First-principles data

Formula	Space group	Theory	Remark	Result	experimental value
Sr₂Pt₂Zn	C2/c	r2SCAN	-	magnitude of C_Q(Zn) 21.6 MHz; highest ν_NQR(Zn) 6.31 MHz	-
PbSb₄S₇	P2₁/m	r²SCAN+rVV10	-	⟨q_Bader⟩(Pb) 1.08 e; ⟨q_Bader⟩(Sb) 1.27 e; ⟨q_Bader⟩(S) -0.88 e	-
Nb5MoMn4	P4/mmm	r2SCAN	-	Nb 4d PDOS at E_F (states/eV/Nb atom) 0.23; Mo 4d PDOS at E_F (states/eV/Mo atom) 0.84; Mn 3d PDOS at E_F (states/eV/Mn atom) 0.44	-
BaSrCa2Cu	P4/mmm	r2SCAN	-	real part of the relative permittivity at 633 nm -5.2; ε_2 at 633 nm 7.3	-
La4Y3S8	C2/m	r²SCAN+rVV10	metallic, and in good metals electrons carry most of the heat	bulk/shear modulus ratio 1.77; longitudinal speed of sound 5.31 km s⁻¹; transverse acoustic velocity 3.01 km s⁻¹; mean sound speed 3.35 km s⁻¹; θ_D 343 K; lower limit of lattice thermal conductivity 0.74 W m-1 K-1	-
In₂O₃	C2/m	r²SCAN shifted to the HSE06 gap	-	computed onset energy in excess of the band gap E_g 0.15 eV; direct absorption onset at α = 10 μm⁻¹ 3.78 eV; direct optical absorption coefficient α at λ = 589 nm 0.00 per μm; ideal PCE at 0.5 μm absorber thickness (direct transitions only) 8.5 %	-
TaCo₄Rh	F4̄3m	HSE06	-	computed energy gap 0.00 eV	-
Co₄InO₈	C2/m	r²SCAN+U	-	O 2p orbital occupancy per atom 4.9; occupied O 2p band center relative to the valence band maximum -3.57 eV	-
Li₂NiPdH₆	Fm3̄m	r2SCAN	-	highest ν_NQR(H) 0.062 MHz	-
Cs3Cu2MnCl9	P-3m1	r²SCAN+U+rVV10	-	mean atomic volume 24.3 Å^3/atom	-
perovskite YRuO₃	-	HSE06	-	computed energy gap 1.79 eV	band gap = 0.07 eV (temperature dependence of resistivity)
Na2DyBiSe4	P2/m	r²SCAN+rVV10	-	Dy 5d orbital occupancy per atom 1.8; Bi 6s orbital occupancy per atom 2.0; occupied Bi 6s band center relative to the valence band maximum -9.85 eV; Bi 6p orbital occupancy per atom 2.2; Se 4p orbital occupancy per atom 4.8; occupied Se 4p band center relative to the valence band maximum -1.82 eV	-
MgAuO₂	Cmmm	r2SCAN	-	first-neighbor distance r(Au–O) 2.01 Å; first-neighbor distance r(Mg–O) 2.05 Å	-
Sc₆NiGe₂	P6̄2m	r2SCAN	-	(ρλ)_max (worst transport axis) 57.1 ×10⁻¹⁶ Ω m²; current spin polarization 5 %	-
CsNdNb₂O₇	P4/mmm	r2SCAN	-	Cs 5p orbital occupancy per atom 6.0; occupied Cs 5p band center relative to the valence band maximum -6.68 eV; Nd 5d orbital occupancy per atom 1.1; occupied Nd 5d band center relative to the valence band maximum -2.95 eV; Nb 4d orbital occupancy per atom 2.5; occupied Nb 4d band center relative to the valence band maximum -4.00 eV	-
V₄Cr₃Co	Pmmm	r2SCAN	-	magnetization M 0.15 μ_B/atom	-
Sc₂SbSe	R3̄m	r2SCAN	-	imaginary part of the interband dielectric function at 0.5 eV 13; imaginary part of the interband dielectric function at 0.75 eV 7.8; imaginary part of the interband dielectric function at 1 eV 7.1; imaginary part of the interband dielectric function at 1.25 eV 7.3; imaginary part of the interband dielectric function at 1.5 eV 8.4; imaginary part of the interband dielectric function at 2 eV 8.2	-
Mg₈InGa₂	C2/m	r2SCAN	-	small-sphere absorption in water over the 400–700 nm range 7.0 μm²/μm³; small-sphere absorption in water over the 700–1350 nm range 2.5 μm²/μm³	-
Al2TeSCl2	Cm	HSE06	-	computed min. direct gap 3.17 eV; computed band gap with SOC 3.09 eV; computed min. direct gap (incl. SOC) 3.09 eV	-
BaTaV₂O₈	P1	r²SCAN+U	-	elastic shear modulus 22.7 GPa; Young's modulus E 60.6 GPa; lateral contraction ratio ν 0.33; density 4.65 g/cc; inverse volume compressibility 59.5 GPa; universal anisotropic index 2.2	-
Ra(OH)Cl	Pnma	r2SCAN	-	formation energy per atom -2.28 eV per atom	-
PbSn₂Se₂S	Fmm2	HSE06	-	computed min. direct gap 0.29 eV; computed band gap with SOC 0.00 eV	-
V₂O₄(OH)	C2/m	r²SCAN+U	-	valence band effective density of states N_v at 300 K 7.7e+19 per cm³; splitting between the top valence band and the next same-spin band 0.41 eV; separation of the valence-band edges of the two spin channels 1.49 eV	-
Ba₄Mg₃In₂	C2/m	r2SCAN	metallic, and in good metals electrons carry most of the heat	bulk/shear modulus ratio 1.74; longitudinal speed of sound 2.76 km s⁻¹; transverse acoustic velocity 1.58 km s⁻¹; mean sound speed 1.75 km s⁻¹; θ_D 154 K; lower limit of lattice thermal conductivity 0.29 W m-1 K-1	-